DFT results

## triclinic C16H48Ge4Ga2P2 (space group P-1, triclinic)
HSE06+D3 results
calculated smallest valence-to-conduction band gap at the same k-point: 5.116 eV

## CaNiF6 (space group R-3), +2.4% biaxial strain in the (11-20) plane
SCAN results
calculated smallest valence-to-conduction band gap at the same k-point: 2.582 eV

## paratellurite (TeO2), uniaxial strain ∥ [001]: -1%
hybrid DFT (HSE06) results
calculated smallest valence-to-conduction band gap at the same k-point: 4.211 eV
experimental value: unstrained TeO2 (alpha-TeO2 (paratellurite), P41212): smallest direct gap = 3.79 eV (powder, diffuse reflectance spectroscopy)

## CdSnMg2Te4 (space group I-4)
LDA (VWN) results
calculated smallest valence-to-conduction band gap at the same k-point: 1.541 eV

## AuAlSe2 (space group I-42d)
DFT (LDA) results
remark: doubtful: the gap is so narrow that the bands may be crossed or inverted
calculated smallest valence-to-conduction band gap at the same k-point: 0.058 eV

## orthorhombic GaAlBP3 (space group Imm2, orthorhombic)
hybrid DFT (HSE06) results
calculated smallest valence-to-conduction band gap at the same k-point: 1.611 eV

## rhombohedral P (space group R-3m, rhombohedral)
rVV10 results
calculated smallest valence-to-conduction band gap at the same k-point: 2.522 eV
experimental value: P (orthorhombic black phosphorus (A17), Cmce): band gap = 0.35 eV

## tetragonal CaTa2O6 (space group P4/mmm, tetragonal), with the lattice vectors of SrTa2O6
WC results
calculated smallest valence-to-conduction band gap at the same k-point: 2.703 eV

## rhombohedral Cd3PbS2Te2 (space group R3m, rhombohedral)
HISS+SOC results
calculated smallest valence-to-conduction band gap at the same k-point: 0.990 eV
reciprocal of the direction-averaged inverse hole effective mass: 0.310 m0

## orthorhombic Pb3Mg2Se2Te3 (space group Immm, orthorhombic)
DFT (r2SCAN) results
calculated smallest valence-to-conduction band gap at the same k-point: 1.427 eV

## rhombohedral B2AsSb (space group R3m, rhombohedral)
hybrid DFT (HSE06) results
calculated smallest valence-to-conduction band gap at the same k-point: 1.892 eV

## monoclinic As2Te3, strained +4.5% in shear between [001] and [010]
rev-vdW-DF2 results
calculated smallest valence-to-conduction band gap at the same k-point: 0.353 eV
experimental value: unstrained As2Te3 (monoclinic, C2/m): band gap = 1.0 eV (0 K)